formula & symmetry & system & lab value & method & remark & highest phonon wavenumber at q = 0 (without LO–TO splitting) [cm-1] \\
\hline
CuAg & Pmmn & - & - & r²SCAN+SOC & without LO-TO splitting & 200 \\
Mg2LaAg & F-43m & - & - & GGA-PBEsol & without LO-TO splitting & 222 \\
Mg$_2$BeSe$_3$ & Cc & using the Mg$_2$BeS$_3$ cell parameters & - & MACE-MPA-0 (machine-learned potential) & without LO-TO splitting & 584 \\
Cu$_2$SnO$_3$ & Imm2 & - & - & GGA-PBEsol & without LO-TO splitting & 560 \\
TaVIr$_2$O$_8$ & Immm & - & - & PET-OMat-S (machine-learned potential) & without LO-TO splitting & 796 \\
Ag2Ga2SSe3 & C2 & - & - & r²SCAN & without LO-TO splitting & 338 \\
W2P & I4/mcm & on the lattice of W2B & - & PET-OMat-S (machine-learned potential) & without LO-TO splitting & 515 \\
Li$_4$OBr$_2$ & I4/mmm & +2.25% [110] uniaxial strain, lateral dimensions fixed & - & r²SCAN & without LO-TO splitting & 529 \\
NbW$_3$ & P4$_2$/mmc & - & - & PET-MAD-S 1.6 (machine-learned potential) & without LO-TO splitting & 310 \\
FH$_{2}$K$_{2}$Rb & I4/mmm & - & - & GGA-PBEsol & without LO-TO splitting & 737 \\
Pb$_3$Sn$_3$Se$_2$Te$_4$ & C2/m & (010) in-plane biaxial strain of +1.5% & - & GGA-PBEsol & doubtful: differences from other cells or methods may come from unequal k-meshes, smearings or other settings; without LO-TO splitting & 120 \\
Ca$_2$Cu$_2$Ge$_2$C & C2/m & - & - & r²SCAN & without LO-TO splitting & 763 \\
Cu$_3$AsS$_4$ & Pmn2$_1$ & (100) in-plane biaxial strain of +0.5% & - & r²SCAN & without LO-TO splitting & 345 \\
Hf$_3$SiC & Pm$\bar{3}$m & - & - & SevenNet-l3i5 (machine-learned potential) & without LO-TO splitting & 469 \\
MgIn2GeN4 & I-42m & -1.5% biaxial strain in the (100) plane, other dimensions held & - & r²SCAN & without LO-TO splitting & 720 \\
AgAlGeS$_4$ & I$\bar{4}$ & - & - & GGA-PBEsol & without LO-TO splitting & 428 \\
W$_2$GaC & R3m & (0001) in-plane biaxial strain of +1.2% & - & r²SCAN & without LO-TO splitting & 653 \\
LiMgGaO$_3$ & Imm2 & - & - & GGA-PBEsol & without LO-TO splitting & 571 \\
ordered LaHg$_{0.75}$Zn$_{0.25}$ & P4/mmm & under 8 GPa pressure & - & r²SCAN & without LO-TO splitting & 143 \\
Co$_4$NiPtGa$_6$ & I4/mmm & under 15 GPa pressure & - & GGA-PBEsol & without LO-TO splitting & 326 \\
lithium niobite (LiNbO$_2$) & - & -1% uniaxial strain parallel to [11$\bar{2}$0] & - & r²SCAN+D3(BJ)-ATM & without LO-TO splitting & 726 \\
Cu$_2$SiS$_3$ & Cmc2$_1$ & (001) in-plane biaxial strain of -3% & - & HSE & without LO-TO splitting & 596 \\
LaNiGa & C2/m & - & - & SevenNet-l3i5 (machine-learned potential) & without LO-TO splitting & 175 \\
Cd$_2$Zn$_2$S$_3$Te & R3m & (0001) in-plane biaxial strain of -2% & - & GGA-PBEsol & without LO-TO splitting & 331 \\
V3C2N & Immm & - & - & GFN1-xTB (tight binding) & without LO-TO splitting & 512 \\
K$_2$ZnSiS$_4$ & I$\bar{4}$ & - & - & PET-OMAD-S (machine-learned potential) & without LO-TO splitting & 502 \\
SrI$_2$ (strontium diiodide) & P$\bar{6}$2m & using the BaI$_2$ cell parameters & - & GGA-PBEsol & without LO-TO splitting & 95 \\
ordered Al$_{0.25}$In$_{0.75}$Se & Pm$\bar{3}$m & using the AlIn$_3$Te$_4$ cell parameters & - & DFT-LDA & without LO-TO splitting & 111 \\
ZB gallium(III) arsenide & - & - & highest zone-centre phonon 267.5 cm⁻¹ (zone-centre TO phonon) & PET-OMAD-S (machine-learned potential) & without LO-TO splitting & 255 \\
Sc$_2$SiO$_5$ (scandium monosilicate) & I4$_1$/amd & - & - & PET-MAD-S 1.6 (machine-learned potential) & without LO-TO splitting & 942 \\
VSCl & C2/m & - & - & rVV10 & without LO-TO splitting & 447 \\
BaSc$_2$AgZn & I4mm & - & - & HSE & without LO-TO splitting & 175 \\